Simulation summary

Formula & Symmetry & System & Method & Remark & Computed band gap [eV] & experimental value \\
\hline
CaYIr(110) surface & F-43m, #216 & 16.6 Å film & hybrid DFT (HSE06) & - & 0.00 & - \\
LiYF4 & I41/a & (101) surface, 9.3 Å film & BEEF-vdW & doubtful: the cell's symmetry or starting geometry may have kept it from a lower structure & 6.12 & bulk LiYF4 (scheelite, I41/a): band gap 10.0 eV \\
CuInSe2 & C2, #5 & - & TASK & - & 0.78 & CuInSe2 (I-42d): band gap 1.0 eV \\
In4S3Se3 & C2 & (100) surface, 4.9 Å film & HSEsol & - & 1.43 & - \\
Sc2Ge(001) surface & P4/nmm, #129 & 14.8 Å film & vdW-DF3-opt2 & - & 0.00 & - \\
Cs4IrSO3 & Cm, #8 & - & HSEsol & - & 1.58 & - \\
IrPt(001) surface & I4_1/amd, #141 & 11.6 Å film & hybrid DFT (HSE06) & - & 0.00 & - \\
CaY2Se4(110) surface & Imma, #74 & 8.7 Å film & HSEsol+SOC & - & 2.38 & - \\
SnSSe & C2/m, #12 & two-dimensional (2D) nanosheet, 2 layers & r2SCAN+D3(BJ)-ATM & - & 1.21 & SnSSe (alloy, P-3m1): band gap 1.59 eV (nanostructure, diffuse reflectance) \\
CaLa4Te5(110) surface & I4/mmm, #139 & 12.7 Å film & HISS & - & 0.00 & - \\
La2Ru2Ga2C(100) surface & C2/m, #12 & 12.9 Å film & DFT (PBEsol) & - & 0.00 & - \\
LiScPdSn & F-43m & - & HISS+SOC & - & 0.56 & - \\
Li2SnS3 & Cc, #9 & - & B3LYP & - & 3.47 & Li2SnS3 (C2/c): band gap 2.38 eV \\
MgLaCu2Ga2(10-10) surface & P-3m1, #164 & 11.0 Å film & SG4 & - & 0.00 & - \\
tetragonal GeS2 & I-42d, #122 & - & hybrid DFT (HSE06) & - & 3.88 & GeS2 (amorphous): optical gap 3.07 eV \\
Ta5Pt(100) surface & C2/m, #12 & 19.3 Å film & hybrid DFT (HSE06) & - & 0.00 & - \\
Sc6In2N & Fm-3m, #225 & - & hybrid DFT (HSE06) & - & 0.00 & - \\
RuFeIrSi & F-43m & (110) surface, 4.2 Å film & PBEsol+DMFT & - & 0.00 & - \\
RuRh2NiAl4(110) surface & P4mm, #99 & 6.3 Å film & hybrid DFT (HSE06) & - & 0.00 & - \\
scheelite-type SrMoO4 & I4_1/a, #88 & - & rVV10+U & - & 3.84 & - \\
B3PAsSb(010) surface & Cm, #8 & 5.1 Å film & HISS+SOC & - & 0.30 & - \\
SiP & R3m & - & DFT (LDA) & - & 0.33 & SiP (Cmc21): band gap 1.71 eV \\
YCuIn & P-62m, #189 & - & HISS & - & 0.00 & - \\
Ta6Al7(10-11) surface & R-3m, #166 & 13.1 Å film & DFT (r2SCAN) & - & 0.00 & - \\
Zr4Pt4SnGeSi2 & Pm & - & AM05 & - & 1.17 & - \\
Zr6Ru5Pd(001) surface & Immm, #71 & 13.8 Å film & hybrid DFT (HSE06) & - & 0.00 & - \\
Ti4SnC2P(11-20) surface & P-6m2, #187 & 6.3 Å film & DFT (PBEsol) & - & 0.00 & - \\
RuCo4Ni3 & Pmm2 & (110) surface, 8.1 Å film & DFT (PBEsol) & - & 0.00 & - \\
In4AlP5(100) surface & I-4m2, #119 & 6.1 Å film & hybrid DFT (HSE06) & - & 1.17 & Al0.2In0.8P (P63mc): band gap 1.8 eV (nanostructure, 300 K, broad cathodoluminescence peak assigned to the shell) \\
CsZnAs(11-20) surface & P-6m2, #187 & 10.6 Å film & DFT (r2SCAN) & - & 1.38 & - \\
Mg2Ge & P-62m, #189 & - & HSE12 & - & 0.00 & Mg2Ge (cubic, Fm-3m): band gap 0.55 eV \\
ZnCd4SeSTe3 & Cm & - & HSE12 & - & 1.45 & - \\